DFT results

When Ag_Ni (site 2 of 2) in orthorhombic CoNi₄Si₁₀ in Immm (1 of 8 replaced) is calculated with PBE, the substitution energy is 3.4 eV.
We ran PET-OMat-S (machine-learned potential) on Bi3SbS2Te4 in Cm (remark: doubtful: it relaxed to a cell whose proportions differ from the given one's by over 8%) and found that its formation energy is -0.2 eV per atom.
When neutral Nᵢ in trigonal ordered Sc₀.₅Ga₀.₅N in P3m1 (36-atom simulation cell, with respect to the elemental phases) is calculated with PBEsol, the formation energy is 2.3 eV.
When MnS (α, Fm-3m) is measured, the ordered moment is 5 μB (for Mn, 4.2 K). When rhombohedral MnS in R-3m is calculated with PBE+rVV10L+U, the largest spin moment on one atom is 4.525 μB.
When neutral v_La in hexagonal La₂O₂S (30 atoms/cell) is calculated with LDA (remark: doubtful: the moment doesn't fit the electron count, so bands are partly filled on this k-mesh), the net spin moment of the cell is 2.303 μB and the largest spin moment on one atom is 0.193 μB.
Experiment gives bulk AgInTe2 (I-42d) a band gap of 1.04 eV. When the (11-20) surface of AgInTe2 in R3m (7.0 Å film) is calculated with WC, the calculated band gap is 0.3 eV.
When neutral v_O (site 3 of 3) in orthorhombic tridymite (SiO₂) in C222₁ (36 atoms/cell) is calculated with PBEsol, the mean outward shift of the defect site's first shell of neighbours is -0.300 Å.
When trigonal Te(0001) surface in P3₁21 (10.0 Å thick) is calculated with r2SCAN+D3(BJ) (remark: doubtful: it includes the strain energy of another functional's geometry), the surface energy is 0.5 J/m².